Simulation summary

[PBEsol] trigonal ordered Mg0.25Cd0.75S in #156: mean atomic volume = 24.2 Å3/atom
[PBEsol] WMoRuCu in Pmm2: density of states N(E) averaged over approximately EF ± 0.2 eV = 0.752 states/eV per atom, Fermi-surface average of vF = 3.886 10⁵ m/s, Voigt–Reuss–Hill shear modulus = 92.36 GPa, polycrystalline Young's modulus (Hill) = 249.6 GPa, direction-averaged Drude plasma frequency = 5.221 eV, product of resistivity and electron mean free path, averaged over directions = 8.658 10⁻¹⁶ Ω m²
[AM05] TiPdNiGa in F-43m: density of states N(E) averaged over approximately EF ± 0.2 eV = 0.829 states/eV per atom, Fermi-surface average of vF = 2.781 10⁵ m/s
[PBEsol] CuNbF6 in Fm-3m: average electron effective mass = 3.45 mₑ
[SOGGA] cubic BaPbNb2O6 in #225, 7.5 GPa (remark: without LO-TO splitting): maximum zone-center phonon frequency (no LO-TO splitting) = 784 1/cm
[PBEsol+DMFT] tetragonal YCuMnGe2 in #119: largest screened d-shell local moment in the paramagnetic phase = 2.883 μ_B, maximum instantaneous local moment of a d shell = 3.175 μ_B
[SCAN+rVV10] orthorhombic ordered Sc0.75In0.25N in #47, under biaxial strain of +1.2% in the (010) plane: mean atomic volume = 11.8 Å3/atom
[PET-OMAD-S (machine-learned potential)] trigonal YLaAl2Si2 in #164: mean atomic volume = 21.0 Å3/atom
[HSE06] orthorhombic Ca4TeSeF4 in #65: computed band-gap energy = 2.90 eV
[LDA+SOC] trigonal GaAl3N3As in #156: density of states N(E) averaged over approximately EF ± 0.2 eV = 0.129 states/eV per atom
[AM05] trigonal CaMg2AsBi in #156: mean atomic volume = 26.6 Å3/atom
[mBEEF] orthorhombic ordered In0.75Ga0.25As in #38: computed band-gap energy = 0.00 eV; vs measured: In0.75Ga0.25As (alloy, F-43m): band gap = 0.57 eV (12 K, band-to-band photoluminescence peak)
[GW (G0W0@PBEsol)] rhombohedral SrSc2HfO6 in #148: computed minimum direct band gap = 6.186 eV
[r²SCAN] cubic spinel CdV2O4 (remark: not the ground state): D_calc = 5.672 g/cm³, mean nearest-neighbour distance = 2.044 Å, unit-cell parameter a = 8.670 Å, average distance from the Cd site to its 4 nearest neighbors = 2.136 Å; vs measured: density = 5.5 g/cm³, a = 8.68 Å (spinel)
[r²SCAN] rhombohedral ordered Si0.3Ge0.7 in #160, under biaxial strain of +1% in the (0001) plane: energy relative to the unstrained structure = 2.629 meV per atom, average of the two in-plane principal stresses (tension taken as positive) = 1.885 GPa
[rev-vdW-DF2] TePBr in P3m1: lowest zone-center optical phonon frequency (negative if imaginary) = 81.98 1/cm, orientation-averaged phonon thermal conductivity at 300 K = 4.290 W m-1 K-1, phonon thermal conductivity κph in the plane normal to c at 300 K = 5.748 W m-1 K-1, c-axis κ_lat at 300 K = 1.374 W m-1 K-1, average lattice thermal conductivity of the isotopically pure crystal at 300 K = 4.352 W m-1 K-1
[PBEsol] monoclinic ordered Sr1.5Ca0.5Bi3 in #5: formation energy from the elements = -0.71 eV per atom
[r²SCAN] tetragonal LaNiGa5 in #123: formation energy from the elements = -0.44 eV per atom
[PBEsol] hexagonal iron diboride in #194: mean atomic volume = 7.4 Å3/atom; vs measured: FeB2 (P6/mmm): volume = 8.12 Å³/atom (diffraction)
[LAK] trigonal Cu3PtNi2 in #156: net magnetic moment μ = 0.24 μ_B/atom
[PBEsol] orthorhombic Hf6ScInN2 in #38: computed band-gap energy = 0.00 eV
[AM05] cubic W2VMo in #225: density of states N(E) averaged over approximately EF ± 0.2 eV = 0.460 states/eV per atom, Fermi-surface average of vF = 6.890 10⁵ m/s
[rVV10] trigonal ZrSn2S3Se3 in #156, under biaxial strain of -1% in the (0001) plane: lowest zone-center optical phonon frequency (negative if imaginary) = 19.83 1/cm
[r²SCAN] tetragonal ScY2AlN4 in #82: mean atomic volume = 15.0 Å3/atom
[HSE06] monoclinic K2AcLaS4 in #10 (remark: doubtful: it includes the strain energy of another functional's geometry): formation energy from the elements = -2.08 eV per atom
[LDA] GeSb2Se2Te2 in R-3m, +2% biaxial strain in the (10-10) plane: computed band-gap energy = 0.00 eV
[mBJ] cubic BaSrZnTeO6 in #216: average electron effective mass = 0.34 mₑ
[r²SCAN] hexagonal LaAuSn in #194: computed band-gap energy = 0.00 eV
[PBEsol] HgSnF6 in R-3 (remark: without LO-TO splitting): maximum zone-center phonon frequency (no LO-TO splitting) = 567 1/cm
[r²SCAN] WTi3CN in Amm2: density of states N(E) averaged over approximately EF ± 0.2 eV = 0.496 states/eV per atom
[RPA@r²SCAN] tetragonal NaLiTeO4 in #82: formation energy from the elements = -1.54 eV per atom
[WC] Li2MgH4 in I4/mmm: mean atomic volume = 10.3 Å3/atom